According to r2SCAN meta-GGA, Ba₃Cu₂O₅ (Immm) has an electronic DOS in a window of about ±0.2 eV centered on the Fermi energy of 0.208 states/eV per atom. At the AM05 level, ScPdIn₂(110) (C2/m) (11.2 Å thick) (remark: doubtful: it includes the strain energy of another functional's geometry) shows a surface energy per unit area of 1.2 J/m^2. At the DFT (PBEsol) level, NdRh₂P₂ (P4/nmm) shows a volume of 16 Å3/atom. At the DFT (PBEsol) level, Pd₃Cu₇ (C2/m) (remark: without LO-TO splitting) shows a highest Γ-point phonon frequency of 252 cm^-1. At the optB88-vdW level, a neutral H interstitial in AlB2-type NbB2 (P6/mmm) (24-atom cell) shows an electronic DOS in a window of about ±0.4 eV centered on the Fermi energy of 0.331 states/eV per atom. At the r2SCAN meta-GGA level, Au2In3Sb (P-4m2) shows an electronic DOS in a window of about ±0.4 eV centered on the Fermi energy of 0.335 states/eV per atom. At the r2SCAN meta-GGA level, a neutral C-on-Ge antisite in Sn₂Si₄C₅Ge (P2) (48-atom supercell, elemental reference states) shows a ΔE_f of -2.0 eV. At the r2SCAN meta-GGA level, O-site Cl in Y₅Ge₃O (P6₃/mcm) (1 out of 4) shows a lattice constant a of 8.462 Å, a unit-cell parameter c of 6.396 Å, an average distance from the impurity site to the 6 nearest atoms of 2.765 Å and a volumetric strain based on volume per atom of 2.435 %. At the r2SCAN meta-GGA level, the (10-11) surface of Ni3Ge2 (R-3m) (8.3 Å film) shows a surface energy per unit area of 1.5 J/m^2. According to PET-OMAD-S (machine-learned potential), a neutral Ru vacancy in KRuO3 (R-3) (70-atom cell, from the pure elements) has a ΔE_f of 3.7 eV. According to PET-MAD-S 1.6 (machine-learned potential), BaTiS₄ (C2/c) has an enthalpy of formation of -1.6 eV atom⁻¹. At the PET-OMat-S (machine-learned potential) level, Sc₄NS(010) (C2/m) (6.7 Å thick) shows a surface energy per unit area of 1.2 J/m^2. According to DFT (PBEsol), a neutral Zr vacancy defect (site 3 of 3) in Zr₅C₃Sn₂ (P-1) (calculated in a cell of 30 atoms) has an electronic DOS in a window of about ±0.4 eV centered on the Fermi energy of 0.338 states/eV per atom. At the DFT (PBEsol) level, a neutral Co-on-Ni antisite (next to 9 Co and 3 Ni) in Co₁₃Ni₃ (Amm2) (32-atom cell, Ni-rich growth conditions) shows a ΔE_f of 0.0 eV. According to PET-MAD-S 1.6 (machine-learned potential), the (10-10) surface of Po (R-3m) (12.4 Å film) has a surface energy per unit area of 0.2 J/m^2. At the r2SCAN+rVV10 level, O-site F (next to 2 Hf and 1 Mn) in HfMnO₄ (P2/c) (1 out of 16) (remark: not the ground state) shows a net magnetic moment of the simulation cell (spin only) of 13 Bohr magnetons and a largest on-site spin moment of 3.362 Bohr magnetons. According to vdW-DF2, MgZnO2 (Pmma) has a theoretical min. direct gap of 2.961 eV. In experiments on MgZnO2 (alloy, P63mc), the band gap is 4.5 eV (film). According to HSE06 hybrid DFT, Sn-site Al in SnGe₄SSe₄ (R3m) (1 out of 4) has a theoretical energy gap between occupied and unoccupied states of 0.000 eV. According to DFT (PBEsol), Na₂LiPSe₄(100) (I-4) (14.2 Å thick) has an E_vac − E_VBM of 5.4 eV. At the r2SCAN meta-GGA level, Pt₂PdGe₄(11-20) (R-3m) (6.0 Å thick) shows a surface energy per unit area of 1.0 J/m^2. According to MACE-MPA-0 (machine-learned potential), Li₃Ag₂O₄ (C2/m) has a volume of 11 Å3/atom. At the optPBE-vdW level, La₂Lu₄IrTe₂ (Amm2) (remark: doubtful: the cell and its end members may not have kept one structure) shows a mixing enthalpy with respect to P-62m La₆IrTe₂ and P-62m Lu₆IrTe₂ of 110.0 meV per atom. According to DFT-LDA, Cr-site W in chromium gallium carbide MAX phase (P6₃/mmc) (1 out of 16) has an electronic DOS in a window of about ±0.4 eV centered on the Fermi energy of 0.894 states/eV per atom. According to r2SCAN+D3(BJ)-ATM, a neutral Ag vacancy defect in KAgSe (P4/nmm) (24-atom supercell, elemental reference states) has a ΔE_f of 0.8 eV.